With HSE06@PBE, we obtain for GeSi3 (P3m1) (+1.5% biaxial strain in the (0001) plane) a calculated smallest direct gap of 0.937 eV.
Calculations on a freestanding sheet of CuSnO2 (-0.75% biaxial strain in its plane) with DFT-PBEsol yield a mean distance to the nearest neighbour of 1.990 Å, a height between the outermost atoms of 1.560 Å, a shortest distance from Cu to its first shell of neighbours of 1.910 Å and a longest distance from Cu to its first shell of neighbours of 1.910 Å.
With DFT-PBE, we obtain for ScInGa2O6 (R3) an elastic Debye temperature of 528.6 K.
With DFT-PBEsol, we obtain for HfZrTi2O8 (C222) (+3.6% uniaxial strain along [001]) a volume of 13 Å³/atom.
With DFT-r2SCAN, we obtain for LaBi3O8 (Cm) a lattice constant a of 15.43 Å, a lattice constant b of 4.143 Å, a lattice constant c of 5.610 Å, a density of 8.276 g/cm³, a mean distance to the nearest neighbour of 2.130 Å and a β of the conventional cell of 90.52 °.
Calculations on modified-fluorite ruthenium dioxide with GFN1-xTB (tight binding) yield a volume of 10 Å³/atom. Experimentally, RuO2 (P42/mnm) has a volume of 10.45 Å³/atom (diffraction).
Calculations on K4ZnP2 (C2221) (+3% biaxial strain in the (001) plane) with HSE06@PBE yield a calculated band gap of 1.7 eV.
With PET-OMat-S (machine-learned potential), we obtain for gallium oxide (Pbcn) a volume of 10 Å³/atom. Experimentally, Ga2O3 (C2/m) has a volume of 10.44 Å³/atom (273 K, diffraction).
With SCAN, we obtain for a sheet of SnPtSe4 an electron affinity of 4.6 eV.
Calculations on HfTaNbVO8 (Cmm2) with DFT-PBE yield a density of 7.305 g/cm³, a mean distance to the nearest neighbour of 2.012 Å, a lattice constant a of 6.781 Å, a lattice constant b of 6.797 Å, a lattice constant c of 6.227 Å and a mean distance from the V site to its 6 nearest neighbours of 2.095 Å.
With DFT-PBE, we obtain for AuCu3Sn4 (P2/m) (+0.8% biaxial strain in the (001) plane) a longest distance from Au to its first shell of neighbours of 2.865 Å and a strain normal to the (001) plane of -1.066 %.
Calculations on In3NSb2 (P3m1) with PET-MAD-S 1.6 (machine-learned potential) yield an energy of formation of 0.1 eV/atom.